Simulation summary

PdSeS (Pc, No. 7) was studied in r2SCAN+rVV10, where its calculated band gap Eg equals 0.63 eV. Experiment gives PdSeS (alloy, Pbca) a band gap of 0.65 eV.
AgAuTcI6 (R3) was studied in r2SCAN+rVV10, where its volume per atom equals 32.9 Å3/atom.
Cs2NbVSe6 (Cm, No. 8) was studied in r²SCAN, where its crystal density equals 4.80 g/cc, its E_hull (compound itself excluded from the hull) equals 20 meV per atom and its energy of cohesion equals 3.86 eV atom⁻¹.
Within r²SCAN, KMn2Cl6 (Pc, No. 7) is found to have a volume per atom of 24.8 Å3/atom.
MgSiF6 (P312) was studied in HSE06, where its volume per atom equals 16.4 Å3/atom.
Within r²SCAN, tetragonal Rb2KScF6 is found to have a magnetic moment per atom of 0.00 μB/atom.
Within r²SCAN, Lu2NpSc2Pt5 (P21/m) is found to have a formation energy of -1.28 eV atom⁻¹.
Within PET-MAD, harmonic (on a structure that the potential relaxed and DFT didn't), S3O4Cl6 (C2, No. 5) is found to have a lowest Γ-point optical phonon frequency from a machine-learned potential (negative if imaginary) of 41 cm⁻¹, a highest Γ-point phonon frequency without LO-TO splitting (machine-learning potential) of 1106 cm⁻¹, a minimum phonon frequency over cell-doubling q-points with a machine-learned interatomic potential (negative values denote imaginary frequencies) of 21 cm⁻¹, an imaginary soft-mode frequency from an ML potential (most negative value, 0 if none) of 0 cm⁻¹, an upper limit of the phonon spectrum predicted by an ML potential of 1119 cm⁻¹ and a mean phonon frequency ⟨ω⟩ (MLIP) of 319 cm⁻¹.
Mn3Al (Pm-3n, No. 223) was studied in PBE, where its formation energy equals -0.06 eV atom⁻¹.
V5B4S4 (C2/m, No. 12) was studied in PBE, where its modulus of rigidity (G) equals 130 GPa and its Young modulus equals 301 GPa.
TiCl (C2/m, No. 12) was studied in r2SCAN+U+rVV10, where its formation energy equals -1.16 eV atom⁻¹.
Within r2SCAN+rVV10, Cu2SnBr6 (P-1, No. 2) is found to have a volume per atom of 26.6 Å3/atom.